DFT results

DFT-HSE06 gives wadeite-type Rb2TiSi3O9 (temperature: 300) a κ_L,c (300 K, BTE, HSE06) of 3.25 W/(m·K).
DFT-HSE06 predicts that CdZn4Se4S (#82) has a calculated direct band gap of 2.26 eV, a theoretical density of 5.10 g cm⁻³ and an energy above the lowest-energy combination of other phases of 14 meV atom⁻¹.
DFT-r2SCAN predicts that tetragonal ruthenium sesquisilicide has an E_f of -0.60 eV/atom.
the Boltzmann equation for a metal (r²SCAN, scaled by Ziman's formula, with PBEsol's spin-orbit correction) predicts that Pd6BeSb2 (#189) has a r2SCAN Ziman electron-phonon resistivity at 77 K, SOC-corrected where applicable of 3.84 μΩ cm.
PET-MAD scaled to r²SCAN, in a cluster expansion on structures that the potential relaxed and DFT didn't predicts that PaIr3 (#221) has a proportion of anti-site defects at 1000 K (MLIP-based CE, DFT-scaled) of 0.0 % and an ordering energy from an MLIP-based cluster expansion, scaled to DFT of 624 meV atom⁻¹.
Ziman's formula (on r²SCAN's electron-phonon coupling, with PBEsol's spin-orbit correction) predicts that HfCuSiAs (#129) has a temperature coefficient of the phonon-limited resistivity at room temperature (r2SCAN, with any spin-orbit correction) of 0.397 % per K.
vdW-DF-cx predicts that Bi2GeTe4 (#166) has a theoretical density of 7.50 g cm⁻³ and an energy above the lowest-energy combination of other phases of 4 meV atom⁻¹. As measured, Bi2GeTe4 (R-3m) has a density of 7.512 g/cm³ (trigonal, calculated from X-ray cell).
strained cells' stresses (r²SCAN) gives BeGeAsP (#9) a longitudinal elastic constant c_l (input to AMSET) of 170 GPa.
r²SCAN+D4 gives Nd(C4H10O4)Cl3·6H2O (#2) a volume of 9.4 Å^3/atom. In the lab, it shows a volume of 9.65 Å³/atom (293 K, diffraction).
DFT-r2SCAN predicts that Ba2TiOF6 (Cc) has a bulk modulus B of 62 GPa.
DD-r²SCANH with spin-orbit coupling gives AgCuZnSiTe4 (#82) a DD-r2SCANH minimum direct gap minus fundamental gap of 0.00 eV.
r²SCAN, with independent particles gives Ti3Nb2C4 (C2/m) an imaginary refractive index k of the film at 193 nm of 2.27 and a 193 nm refractive index (RI) of the film of 2.02.